Computed values

Q: What does HSE give for Zr2RuGe in P21/m (on the lattice of Zr2CoGe)?
A: The calculated band gap is 0.00 eV.

Q: What does r²SCAN give for Ti3Cu4 in I4/mmm (+0.5% uniaxial strain along [001])?
A: The density of states within about 0.2 eV of the Fermi level is 0.401 states/eV per atom, the spin polarisation near the Fermi level is -5.11 %, the largest spin moment on one atom is 0.395 μB, the energy relative to the unstrained cell is 0.176 meV/atom and the uniaxial stress, positive in tension is 0.698 GPa.
In experiments on unstrained Ti3Cu4 (I4/mmm), the ordered moment is 0.17 μB (single crystal, for Ti, 5 K, single-crystal neutron diffraction).

Q: What does BLYP give for Mg₂Cd₃ZnO₆ in C2?
A: The volume is 18.1 Å³ per atom.

Task: estimate the r²SCAN result for α-elemental boron (at 7.5 GPa).
Answer: calculated band gap 1.47 eV
In the lab, B (phase not stated) at ambient pressure shows a band gap of 1.56 eV (indirect, extrapolated to 0 K, optical absorption).

Q: What does r²SCAN give for Ca₃CoC₄ in C2/m (+1% biaxial strain in the (100) plane)?
A: The volume is 15.4 Å³ per atom.

Q: What does GGA-PBEsol give for SrBa₂Br₅Cl in Cm (remark: without LO-TO splitting)?
A: The top optical phonon is 142 cm⁻¹.

Q: What does PET-MAD-S 1.6 (machine-learned potential) give for Al₂NP in Pmn2₁?
A: The elastic Debye temperature is 656.9 K.

Task: estimate the GGA-PBEsol result for Ru₂Rh in R32.
Answer: volume 13.4 Å³ per atom

Q: What does r²SCAN give for CaAuSb in P63mc (-2.4% uniaxial strain along [1-100]) (remark: doubtful: two programs disagree under PBEsol)?
A: The longest distance from Au to its first shell of neighbours is 3.441 Å.

Q: What does HSE give for CuZnIn in F-43m?
A: The volume is 18.5 Å³ per atom.

Task: estimate the HSE result for TiRu₂ in Fd-3m (on the lattice of TiCo2) (remark: without LO-TO splitting).
Answer: top optical phonon 522 cm⁻¹

Task: estimate the PET-OMat-S (machine-learned potential) result for MoRhNi in P6₃/mmc (on the lattice of TaRhNi).
Answer: lowest optical phonon at the zone centre (negative if imaginary) -62.43 cm⁻¹

Q: What does TPSSh give for ordered CdS₀.₂₅Se₀.₅Te₀.₂₅ in I-4?
A: The calculated band gap is 1.44 eV.

Q: What does HSE give for Ca₂AuCu in P4/mmm?
A: The calculated band gap is 0.00 eV.

Q: What does HSE12s give for ordered In₀.₅Al₀.₂₅Ga₀.₂₅Se in Cm?
A: The calculated smallest direct gap is 1.613 eV.

Q: What does r2SCAN0 give for Ba4Hf3O10 in I4/mmm?
A: The calculated band gap is 6.26 eV.